Formula, Space group, Method, Remark, Result, experimental value
Pd, Fm-3m, GGA-PBE, -, elastic constant C44 63.31 GPa; Poisson's ratio (Hill average) 0.383; longitudinal speed of sound in a polycrystal 4.432 km/s; transverse speed of sound in a polycrystal 1.933 km/s; elastic Debye temperature 261.7 K, "C44 = 71.7 GPa (single crystal, 300 K, adiabatic), Poisson's ratio = 0.38, longitudinal speed of sound = 4540 m/s (fcc, 293 K), transverse speed of sound = 1.958 km/s (298 K, quasi-isotropic), Debye temperature = 275 K (from elastic constants, elastic constants extrapolated to 0 K)"
hexagonal InN, -, AM05, doubtful, elastic constant C44 48.35 GPa; Poisson's ratio (Hill average) 0.319; Vickers hardness (empirical estimate) 8.241 GPa; longitudinal speed of sound in a polycrystal 5.458 km/s; transverse speed of sound in a polycrystal 2.814 km/s; elastic Debye temperature 376.1 K, "Vickers hardness = 11.2 GPa, Debye temperature = 660 K (wurtzite, calorimetric, calorimetry); InN (P63mc): C44 = 55 GPa (film, grazing-incidence inelastic x-ray scattering)"
CdI2-type MgI2, -, PET-OMat-S+D3(BJ) (machine-learned potential), -, elastic constant C44 5.93 GPa; Poisson's ratio (Hill average) 0.238, -
omega-phase Zr, -, PET-OMat-S (machine-learned potential), -, elastic constant C44 33.86 GPa; Poisson's ratio (Hill average) 0.304; longitudinal speed of sound in a polycrystal 4.838 km/s; transverse speed of sound in a polycrystal 2.565 km/s; elastic Debye temperature 299.4 K, "Poisson's ratio = 0.311 (ultrasonic velocities), longitudinal speed of sound = 4.996 km/s (polycrystal, ultrasonic interferometry at about 7-11 GPa), transverse speed of sound = 2.616 km/s (polycrystal, ultrasonic interferometry at about 7-11 GPa), Debye temperature = 306.1 K (polycrystal, from elastic constants, from ultrasonic speeds at about 7-11 GPa)"
Hg2Zn2SeTe3, R3m, PET-OMAD-S (machine-learned potential), -, elastic constant C44 14.17 GPa; Poisson's ratio (Hill average) 0.342; longitudinal speed of sound in a polycrystal 3.130 km/s; transverse speed of sound in a polycrystal 1.535 km/s; elastic Debye temperature 165.5 K, -
PtMgO2, R-3m, SevenNet-l3i5 (machine-learned potential), -, elastic constant C44 30.96 GPa; Poisson's ratio (Hill average) 0.344; longitudinal speed of sound in a polycrystal 4.752 km/s; transverse speed of sound in a polycrystal 2.319 km/s; elastic Debye temperature 340.7 K, -
hexagonal Na3Bi, P63/mmc, GGA-PBE, doubtful, elastic constant C44 7.20 GPa; Poisson's ratio (Hill average) 0.257; longitudinal speed of sound in a polycrystal 2.924 km/s; transverse speed of sound in a polycrystal 1.673 km/s; elastic Debye temperature 175.2 K, -
delta-HfN, -, LDA, -, elastic constant C44 126.8 GPa; Poisson's ratio (Hill average) 0.259; longitudinal speed of sound in a polycrystal 6.143 km/s; transverse speed of sound in a polycrystal 3.506 km/s; elastic Debye temperature 519.3 K, "C44 = 150 GPa (rock salt), Poisson's ratio = 0.25 (cubic), Debye temperature = 421 K (B1, calorimetric, computed per mole of metal atoms only, low-temperature specific heat)"
CsLiTeO4, I-4, PET-MAD-S 1.6 (machine-learned potential), -, elastic constant C44 7.21 GPa, -
NaSbTe2, P3m1, PET-OMat-S (machine-learned potential), -, elastic constant C44 4.46 GPa; Poisson's ratio (Hill average) 0.321; longitudinal speed of sound in a polycrystal 2.473 km/s; transverse speed of sound in a polycrystal 1.269 km/s; elastic Debye temperature 122.7 K, -
Tl2CdSe2O6, R-3m, MACE-MPA-0 (machine-learned potential), -, elastic constant C44 7.46 GPa; Poisson's ratio (Hill average) 0.375; longitudinal speed of sound in a polycrystal 3.191 km/s; transverse speed of sound in a polycrystal 1.429 km/s; elastic Debye temperature 183.4 K, -
ZrCrN2, P-3m1, PET-OMat-S (machine-learned potential), not the ground state, elastic constant C44 120.4 GPa; Poisson's ratio (Hill average) 0.264; longitudinal speed of sound in a polycrystal 7.600 km/s; transverse speed of sound in a polycrystal 4.304 km/s; elastic Debye temperature 643.4 K, -
NbRu3Al2, P-3m1, PET-OMat-S (machine-learned potential), -, elastic constant C44 104.2 GPa; Poisson's ratio (Hill average) 0.294; longitudinal speed of sound in a polycrystal 6.391 km/s; transverse speed of sound in a polycrystal 3.454 km/s; elastic Debye temperature 471.4 K, -
GePbC2, P-6m2, rev-vdW-DF2, doubtful, elastic constant C44 11.20 GPa; Poisson's ratio (Hill average) 0.272, -
HfWCSi, R3m, PET-OMAD-S (machine-learned potential), -, elastic constant C44 6.67 GPa; Poisson's ratio (Hill average) 0.438, -
Ti2TaNbN4, R3m, PET-OMAD-S (machine-learned potential), -, elastic constant C44 197.2 GPa; Poisson's ratio (Hill average) 0.284; longitudinal speed of sound in a polycrystal 7.297 km/s; transverse speed of sound in a polycrystal 4.010 km/s; elastic Debye temperature 619.7 K, -